When the neutral rhodium vacancy in Rh₂Cu₅ in P1̄, No. 2 (simulation box of 28 atoms) is calculated with r2SCAN meta-GGA, the average outward displacement of the defect's nearest neighbors is -0.040 Å and the maximum atomic displacement in the host lattice is 0.069 Å. When Lu₃Au₅ in P6̄2m, No. 189 is calculated with DFT (PBEsol), the c33 is 139.9 GPa, the c44 is 45.27 GPa, the maximum zone-centre phonon frequency ω_max of the modelled cell is 138.4 cm^-1, the isotropic Poisson ratio (VRH) is 0.332, the longitudinal sound velocity vl (polycrystalline) is 3.328 km s⁻¹ and the shear sound speed (polycrystalline) is 1.668 km s⁻¹. When a chlorine substitutional on selenium (site 1 of 2) in ε-indium monoselenide in P6̄m2, No. 187 (site fraction 1/16) is calculated with rev-vdW-DF2 (remark: doubtful: the moment doesn't fit the electron count, so bands are partly filled on this k-mesh), the total spin moment per cell is 0.557 μB and the maximum spin magnetic moment on a single atom is 0.050 μB. We ran r2SCAN meta-GGA on Heusler TiCo₂Al in Fm3̄m, No. 225 and found that its density of states N(E) averaged over approximately EF ± 0.2 eV is 0.294 states/eV per atom, its average vF is 4.583 10⁵ m/s, its DOS spin polarization near EF is 98.96 % and its maximum spin magnetic moment on a single atom is 0.817 μB. In experiments on it, the ordered moment is 0.35 μB (for Co). We ran SOGGA on the (010) surface plane of Hf₃P in Cmcm, No. 63 (film 10.2 angstroms in thickness) and found that its density of states N(E) averaged over approximately EF ± 0.2 eV is 0.958 states/eV per atom. We ran HSE06 hybrid DFT on the (110) surface plane of CoPdNi₂ in P4/mmm, No. 123 (film 7.3 angstroms in thickness) and found that its theoretical energy gap is 0.0 eV. We ran vdW-DF on a neutral Al vacancy (site 1 of 2) in Al2B4N5As in Cm (24-atom cell, from the pure elements) (remark: doubtful: it includes the strain energy of another functional's geometry) and found that its formation energy is 3.6 eV. We ran r2SCAN meta-GGA on NbSn2 in I4/mcm and found that its a is 6.955 Å, its c lattice constant is 5.571 Å, its density is 8.142 g/cm^3, its average nearest-neighbour interatomic distance is 2.903 Å and its min. internuclear distance is 2.785 Å. Measurements on NbSn2 (Fddd) find a density of 8.08 g/cm³. We ran HSE06 hybrid DFT on the (110) surface plane of MnFe₃Ni in I4mm, No. 107 (film 3.9 angstroms in thickness) and found that its total magnetic moment per atom is 2.8 μB/atom. We ran r2SCAN meta-GGA on a zinc substitutional on gold (11-fold site) in MgAu₇Al₂ in Fmmm, No. 69 (site fraction 1/21) and found that its density of states N(E) averaged over approximately EF ± 0.4 eV is 0.273 states/eV per atom. We ran PET-OMat-S (machine-learned potential) on BaCa₂Br₆ in P3̄1m, No. 162 (remark: without LO-TO splitting) and found that its highest-frequency Γ mode without LO–TO splitting is 198 cm^-1. When a neutral Pt vacancy (site 3 of 3) in Sr2Pt4PdGa3 in P-4m2 (30-atom cell) is calculated with HSE06 hybrid DFT, the density of states N(E) averaged over approximately EF ± 0.4 eV is 0.346 states/eV per atom. When the (112̄0) surface plane of FeCoPt in P6̄m2, No. 187 (film 6.1 angstroms in thickness) is calculated with r2SCAN meta-GGA, the work function is 4.9 eV. When Zn₂Hg₃Se₂Te₃ in Cm, No. 8 is calculated with M06-SX, the theoretical energy gap is 0.5 eV. When a chlorine substitutional on phosphorus (6-fold site) in LaCo₅P₃ in Cmcm, No. 63 (site fraction 1/12) is calculated with HSE06 hybrid DFT, the substitutional energy is 2.8 eV. We ran r2SCAN meta-GGA on HfNbNiGe₂ in C2/m, No. 12 and found that its V/N is 16 Å3/atom. We ran HSE06 hybrid DFT on a neutral tin antisite on the calcium site in Ca₂AgGa₆Sn in P4̄m2, No. 115 (pure-element reservoirs, 30-atom supercell) (remark: doubtful: it includes the strain energy of another functional's geometry) and found that its formation energy is 2.6 eV. When Mg₈TaNb₃O₁₈ in P3, No. 143 is calculated with r2SCAN meta-GGA, the V/N is 11 Å3/atom. When a tantalum substitutional on chromium in chromium pentafluoride in Pbcm, No. 57 (site fraction 1/4) is calculated with r2SCAN meta-GGA, the theoretical maximum bandgap in the neighbourhood of the Fermi energy is 1.039 eV and the theoretical highest occupied to lowest unoccupied eigenvalue gap is 0.536 eV. When the (110) surface of MgZrPd2 in Fm-3m (4.6 Å film) is calculated with DFT (PBEsol), the γ_surf is 1.5 J m⁻². We ran HSE06 hybrid DFT on a neutral O vacancy in Sr2TiGaO6 in Fm-3m (30-atom cell, from the pure elements) (remark: doubtful: it includes the strain energy of another functional's geometry) and found that its formation energy is -2.0 eV. We ran PET-OMat-S (machine-learned potential) on Mg₂PbS₃ in P3̄m1, No. 164 (remark: without LO-TO splitting) and found that its highest-frequency Γ mode without LO–TO splitting is 340 cm^-1. We ran HSEsol+SOC on AuSbTe in C2/m, No. 12 and found that its density of states N(E) averaged over approximately EF ± 0.4 eV is 0.217 states/eV per atom. When the (110) surface plane of LaZn₄ in Cmcm, No. 63 (film 10.6 angstroms in thickness) is calculated with HISS (remark: doubtful: it includes the strain energy of another functional's geometry), the γ_surf is 1.1 J m⁻². When a neutral La vacancy in La3AlO in Pm-3m (40-atom cell) is calculated with r2SCAN meta-GGA, the density of states N(E) averaged over approximately EF ± 0.4 eV is 0.622 states/eV per atom. When the (100) surface plane of ordered In₀.₅Al₀.₅Se in P1̄, No. 2 (film 9.9 angstroms in thickness) is calculated with r2SCAN meta-GGA (remark: doubtful: it includes the strain energy of another functional's geometry), the γ_surf is 0.5 J m⁻². We ran DFT-LDA on the neutral strontium vacancy (next to 4 H and 5 O) in Sr₂AlO₃H in I4mm, No. 107 (simulation box of 35 atoms) (remark: doubtful: the moment doesn't fit the electron count, so bands are partly filled on this k-mesh) and found that its total spin moment per cell is 0.846 μB and its maximum spin magnetic moment on a single atom is 0.081 μB. When a thallium substitutional on gallium in chalcopyrite copper gallium diselenide (site fraction 1/8) is calculated with AM05 (remark: doubtful: it includes the strain energy of another functional's geometry), the substitutional energy is 1.2 eV. We ran HSEsol on ordered Ga₀.₄Al₀.₆P in R3m, No. 160 and found that its theoretical Eg^dir is 2.819 eV. We ran DFT (PBEsol) on the neutral gallium vacancy in GaAlNP in P3m1, No. 156 (pure-element reservoirs, 36-atom supercell) and found that its formation energy is 2.9 eV. When a tantalum substitutional on titanium (site 2 of 2) in ordered Zr₀.₄Ti₀.₆C in Immm, No. 71 (site fraction 1/15) is calculated with r²SCAN+SOC, the density of states N(E) averaged over approximately EF ± 0.4 eV is 0.151 states/eV per atom. We ran BEEF-vdW on Pd3In2As in Cmc21 (remark: doubtful: it includes the strain energy of another functional's geometry) and found that its ΔHf is -0.4 eV/atom.